DFT results

Mg3Zn2O5 (space group R-3m), under 4 GPa | GGA-PBEsol | electron effective mass 0.31 m0
Na2CoAlO4 (space group C2/m), -2.4% strain along [001], no Poisson relaxation | GGA-PBEsol | strain energy 6.071 meV per atom | uniaxial stress (tension positive) -8.384 GPa
alpha-Ti2O3 | GFN1-xTB (tight binding) | atomic volume 9.5 Å³ per atom; vs expt.: volume = 10.44 Å³/atom (diffraction)
WMoS4 (space group P-6m2), uniaxial strain ∥ [0001]: +0.5% | PET-OMAD-S+D3(BJ) (machine-learned potential) (remark: without LO-TO splitting) | highest optical phonon frequency at Γ 468 cm^-1
NaAlSi (space group P4/nmm), lattice fixed to that of NaAlGe | PBE+D3(BJ) (remark: doubtful) | electronic density of states near the Fermi level (within about 0.2 eV) 0.131 states/eV per atom
Mo2S3Se (space group P3m1), uniaxial strain ∥ [1-100]: +3% | HSEsol (remark: doubtful: it includes the strain energy of another functional's geometry) | strain energy 16.09 meV per atom
LaYAl2O6 (space group P4/mmm), lattice fixed to that of LaYSc2O6 | r²SCAN | calculated min. direct gap 3.693 eV
GeBiSbS4, sheet | GGA-PBEsol (remark: doubtful: the gap is so narrow that the bands may be crossed or inverted) | calculated electronic band gap 0.02 eV
Ce3ZrO8 (space group C2/c) | GGA-PBEsol | cell length a 10.63 Å | b 10.70 Å | length of lattice vector c 5.344 Å | density ρ 6.989 g cm⁻³ | nearest-neighbor distance averaged over all atoms 2.194 Å | conventional unit cell angle β 90.49 degrees
CSi3 (space group P3m1), -0.5% uniaxial strain along [0001] | GGA-PBE | atomic volume 14.8 Å³ per atom
Ho6Ni6P17 (space group I-43m) | GGA-PBE | atomic volume 16.8 Å³ per atom
AlSbO4 (space group C222_1), under 1.5 GPa | HSE06@PBE | calculated min. direct gap 4.401 eV
Al2SbAs (space group Ima2) | GGA-PBEsol | harmonic average of the effective mass of holes over crystal directions 0.187 m0 | energy difference ΔE with respect to the P-4m2 ordered configuration 3.361 meV per atom
B1 InN, ε_biax = -1.5% in the (001) plane | GGA-PBEsol | lowest zone-center optical phonon frequency (negative if imaginary) 212.4 cm^-1
Sc4AlN5 (space group I4/mmm) | CHGNet 0.3.0 (machine-learned potential) | lowest zone-center optical phonon frequency (negative if imaginary) -210.9 cm^-1
Sn3SSe5 (space group P3m1), -4.5% uniaxial strain along [0001], other dimensions held | HSEsol | calculated electronic band gap 0.78 eV; vs expt.: unstrained Sn3SSe5 (alloy, P-3m1): optical gap = 1.41 eV (300 K, piezoreflectance)